Compound	Space group	System	Method	Remark	Result	experiment
tetragonal NiCoSi4	P4/mmm, No. 123	As_Si, doped with 25% arsenic and biaxially strained by -1% in the (001) plane	PBEsol	-	near-Fermi-level density of states (DOS, window half-width ≈ 0.4 eV) 0.313 states/eV per atom	-
orthorhombic PtSi(010)	-	thickness t = 3.6 Å	PBEsol	-	surface energy γ 1.39 J m⁻²	-
monoclinic BiSbSeTe2	Pm, No. 6	-	r2SCAN	doubtful	harmonic average of the effective mass of holes over crystal directions 0.180 m_0	-
monoclinic WZnO4(001)	P2/c, No. 13	thickness t = 7.5 Å	HSE06@PBE	-	theoretical direct band gap 4.750 eV	-
monoclinic Sn2HfS6	C2/m, No. 12	-	PET-OMAD-S+D3(BJ) (machine-learned potential)	-	average volume per atom 21.0 Å³ per atom	-
monoclinic AlIn5P6	Pm, No. 6	-	PBE	-	a 7.203 Å; b 4.157 Å; length of lattice vector c 10.18 Å	-
full-Heusler AlFe2V	-	neutral vanadium on the Fe site, vs. pure elements, 32 atoms/cell	PBEsol	-	energy of formation 1.37 eV	-
InGaAsBi	R3m	neutral As-on-Bi antisite, 28-atom cell, from the pure elements	PBE	-	energy of formation -0.50 eV	-
ZnTe	-	(10-10) thin film, thickness: approx. 11 Å	GLLB-SC	-	theoretical direct band gap 2.789 eV	-
hexagonal IrMo(11-20)	P-6m2, No. 187	thickness t = 5.5 Å	SCAN	-	E_vac − EF 4.58 eV	-
trigonal Ga2NP(11-20)	P3m1, No. 156	thickness t = 3.5 Å	PBEsol	-	conduction band minimum below the vacuum level 3.25 eV	-
monoclinic Cu5AgI6	Pm, No. 6	Te_I (site 1 of 6), 8.33% Te-doped	PBE	-	a 7.566 Å; b 4.340 Å; length of lattice vector c 10.79 Å; average nearest-neighbor distance at the 4-coordinate dopant site 2.551 Å; ΔV/V (per-atom volumes) -0.641 %	-
Mn2Fe2Co	C2/m	(100) surface, 11.5 Å film	r2SCAN	doubtful: it includes the strain energy of another functional's geometry	surface energy γ 1.89 J m⁻²	-
rhombohedral SnPbSeTe(11-20)	R3m, No. 160	thickness t = 8.8 Å	r2SCAN	-	surface energy γ 0.22 J m⁻²	-
wurtzite CdSe	P63mc	(10-10) surface, 11.4 Å film	WC	-	VBM depth below vacuum 5.70 eV	CdSe (wurtzite, P63mc): ionisation energy 6.62 eV (photothreshold)
Hf2PtCu	-	(110) film, about 9 Å thick, with Mn for the outermost Cu	PBEsol	-	near-Fermi-level density of states (DOS, window half-width ≈ 0.2 eV) 0.820 states/eV per atom	-
monoclinic AlIn2Cu3O6	C2/m, No. 12	-	MACE-MPA-0 (machine-learned potential)	-	average volume per atom 13.0 Å³ per atom	-
tetragonal ordered SrZr0.5Ti0.5O3(100)	I4/m, No. 87	thickness t = 11.2 Å	PBEsol	-	theoretical bandgap 3.02 eV	-
tetragonal AlNaSi	P4/nmm, No. 129	neutral V_Na, 24-atom supercell	r2SCAN	-	near-Fermi-level density of states (DOS, window half-width ≈ 0.4 eV) 0.181 states/eV per atom	-
orthorhombic AuZnGe2(100)	Pmn21, No. 31	thickness t = 8.0 Å	PBE	-	surface energy γ 0.35 J m⁻²	-
orthorhombic TaTiSi4	F222, No. 22	-	LDA	-	near-Fermi-level density of states (DOS, window half-width ≈ 0.2 eV) 0.249 states/eV per atom	-
CuPt-ordered InAs0.5Sb0.5	-	-	r2SCAN+D3(BJ)	-	theoretical bandgap 0.00 eV	InAs0.5Sb0.5 (alloy, zinc blende, F-43m): band gap 0.11 eV (film, 5 K, magneto-infrared transmission)
TiLiO2	-	(001) thin film, thickness: approx. 8 Å	optB88-vdW	-	near-Fermi-level density of states (DOS, window half-width ≈ 0.2 eV) 0.237 states/eV per atom	-
HfTaC2	R-3m	Cl substituting for C, 7.14% Cl	PW91	-	near-Fermi-level density of states (DOS, window half-width ≈ 0.4 eV) 0.242 states/eV per atom	-